Computed values

BeGeN2 in I-42d, (110) surface, 4.4 Å film; HSE12; calculated band gap 2.68 eV [observed: bulk BeGeN2 (Pmc21): band gap 4.9 eV (powder, diffuse reflectance)]
InSiTe3 in P-31m; r2SCAN+D3(BJ); calculated smallest direct gap 0.959 eV
TlGaO2 in Ima2, (010) surface, 12.0 Å film; GGA-PBEsol; surface energy 0.83 J/m²
Hf4Se5Te3 in Pm, neutral point defect V(Hf) (next to 3 Se and 3 Te), 24 atoms per supercell; rVV10; density of states within about 0.4 eV of the Fermi level 0.457 states/eV per atom
CdSn2S3 in Imm2, sheet, 1 layer thick; mBEEF (remark: doubtful: it includes the strain energy of another functional's geometry); energy of formation -0.42 eV per atom
Ti4NiAl7 in Immm; GGA-PBEsol; density of states within about 0.4 eV of the Fermi level 0.563 states/eV per atom
Zr5TiZn6(010) in Cmmm, 20.7 Å thick; r²SCAN; work function 3.96 eV
rock-salt CdS in Fm-3m, point defect Ti(Cd), on 1 of 27 sublattice sites; GGA-PBEsol (remark: doubtful: the moment doesn't fit the electron count, so bands are partly filled on this k-mesh); calculated widest gap near the Fermi level 0.201 eV; calculated gap between filled and empty levels 0.000 eV [observed: undoped CdS (phase not stated): band gap 2.4 eV (bulk crystal)]
ScSeCl in Pmmn; rev-vdW-DF2; volume 24.6 Å³ per atom
Ga6Al2P4Sb3As in Cm; GGA-PBEsol; energy of mixing from Ga3AlP2Sb2 and Ga3AlP2As2 in the Pm structure 6.061 meV/atom
Zr6AuAg(100) in I4/mmm, 11.2 Å thick; GGA-PBEsol; density of states within about 0.2 eV of the Fermi level 1.285 states/eV per atom
InAl3As2Sb2 in Cmm2, neutral point defect V(As), 32 atoms per supercell; HSE; calculated widest gap near the Fermi level 0.393 eV; calculated gap between filled and empty levels 0.000 eV
Zr3TiFe4H4 in Fmm2; PET-OMat-S (machine-learned potential); transverse speed of sound in a polycrystal 2.719 km/s; elastic Debye temperature 409.2 K
V3Rh2Pt in P4/mmm; PET-MAD-S 1.6 (machine-learned potential); elastic constant C44 103.5 GPa; Poisson's ratio (Hill average) 0.311; longitudinal speed of sound in a polycrystal 5.571 km/s; transverse speed of sound in a polycrystal 2.917 km/s; elastic Debye temperature 406.5 K
CaPd2Au4 in I4/mmm, point defect Zn(Pd), on 1 of 8 sublattice sites; HSE; substitution energy -0.58 eV
MgHgBeS3 in P3m1; HSE06@PBE; calculated band gap 2.26 eV